{"formula": "triclinic Be2 Cu1 Hg1 In1 Te5", "sg": "P1, No. 1", "xc": "HSE06", "calculated band gap [eV]": 1.79}
{"formula": "3R-niobium(IV) selenide", "xc": "r²SCAN+rVV10", "volume [Å³/atom]": 22.5, "measured": "volume 21.62 Å³/atom (diffraction)"}
{"formula": "orthorhombic Lu1 O7 Sb1 Sc2", "sg": "Cmcm, No. 63", "xc": "HSE06", "calculated band gap [eV]": 5.26}
{"formula": "cubic Mo1 Zn12", "sg": "Im-3, No. 204", "xc": "r²SCAN", "net moment [μB/atom]": 0.00}
{"formula": "monoclinic zinc titanium nitride (ZnTiN₂)", "sg": "P2₁, No. 4", "xc": "HSE06", "calculated band gap [eV]": 2.61}
{"formula": "tetragonal vanadium(II) sulfide (VS)", "sg": "P4₂/mcm, No. 132", "xc": "HSE06", "calculated band gap [eV]": 1.76}
{"formula": "tetragonal S1 Se1 Ti3", "sg": "P4/nmm, No. 129", "xc": "r²SCAN+D4", "net moment [μB/atom]": 0.00}
{"formula": "K2NbF7", "sg": "P21/c", "xc": "r²SCAN", "volume [Å³/atom]": 15.6, "measured": "volume 15.75 Å³/atom (diffraction)"}
{"formula": "monoclinic Bi5 Ga2 O12", "sg": "C2/m, No. 12", "xc": "r²SCAN", "remark": "the magnetic order is undecided", "largest atomic moment [μB]": 0.09, "magnetisation [T]": 0.04, "size of the spin polarisation at Fermi level [%]": 70, "lead of parallel spins over the best other order [meV per magnetic atom]": 1}
{"formula": "monoclinic S5 Ta1", "sg": "P2₁/m, No. 11", "case": "(010) surface", "xc": "r²SCAN+D4", "remark": "perhaps lowered by a distortion", "surface energy [J/m2]": 0.27}
{"formula": "TiSn2", "sg": "Fddd", "xc": "r²SCAN+rVV10", "volume [Å³/atom]": 20.6}
{"formula": "tetragonal In1 Nb5", "sg": "P4/mmm, No. 123", "case": "oxygen at an interstitial site", "xc": "r²SCAN", "remark": "in a cell of 24 atoms", "binding energy of one added O atom [eV]": 4.02, "volume that one added O atom takes up [Å³]": 7.5}
{"formula": "tetragonal Ta1 W4", "sg": "I4/m, No. 87", "xc": "PBEsol", "bulk modulus [GPa]": 300}
{"formula": "triclinic Al1 Na1 Se3 Si1 Te1", "sg": "P1, No. 1", "xc": "derived from HSE06, and from the study of doping limits (r²SCAN+rVV10, against HSE06's band edges)", "span between the two doping limits [eV]": 0.49}
{"formula": "tetragonal Hg1 Ru1 V2", "sg": "P4/nmm, No. 129", "xc": "r²SCAN", "density [g/cm³]": 10.70, "energy above competing phases [meV/atom]": 186, "cohesive energy [eV/atom]": 4.12, "states at Fermi level [per eV per atom]": 0.60}
{"formula": "Zr3C2", "sg": "R-3m", "xc": "r²SCAN+rVV10", "net moment [μB/atom]": 0.00}
{"formula": "hexagonal tantalum monophosphide (TaP)", "sg": "P6₃/mmc, No. 194", "xc": "r²SCAN", "calculated band gap [eV]": 0.00, "measured": "TaP (I41md): band gap 0 eV (metallic, no gap)"}
{"formula": "monoclinic Mo1 S35 Ta1 W17", "sg": "Cm, No. 8", "xc": "r²SCAN+rVV10", "energy of formation [eV/atom]": -0.84}
{"formula": "tetragonal Cs2 F13 K3 Mg4", "sg": "I4/mmm, No. 139", "case": "(100) surface", "xc": "r²SCAN+rVV10", "surface energy [J/m2]": 0.59}
{"formula": "Ta2O5", "sg": "Cm", "xc": "HSE06", "calculated least direct gap [eV]": 4.39, "measured": "Ta2O5 (Amm2): band gap 4.0 eV (powder, diffuse reflectance)"}
{"formula": "tetragonal Ag1 Se2 Tm1", "sg": "P-42₁m, No. 113", "xc": "HSE06", "remark": "without spin-orbit coupling", "complexity factor of the holes in HSE06": 1.0, "hole mass in HSE06, in the lightest direction [mₑ]": 0.50, "hole mass in HSE06, in the heaviest direction [mₑ]": 0.53, "least vertical distance from the holes' band to the next, near its edge, in HSE06 [eV]": 0.44, "assured complexity factor of the holes in HSE06": 1.0, "assured density-of-states mass of the holes in HSE06 [mₑ]": 0.50}
{"formula": "hexagonal Au1 Zn1 Zr1", "sg": "P6₃/mmc, No. 194", "xc": "r²SCAN", "net moment [μB/atom]": 0.00}
{"formula": "LiPaO3", "sg": "Cmcm", "xc": "r²SCAN", "volume [Å³/atom]": 11.5}
{"formula": "Nb7Ir2B10", "sg": "Cmmm", "case": "element: Ir", "xc": "r²SCAN", "surface energy of the lowest termination of the easiest face [J/m²]": 2.91}